First-principles data

RuSi4P4 [P1] (share: 13) was studied in PBE0 with 13% exact exchange, where its band gap by PBE0 with 13% exact exchange equals 2.17 eV. Measurements on RuSi4P4 (P1) find a band gap of 1.9 eV (powder, diffuse reflectance).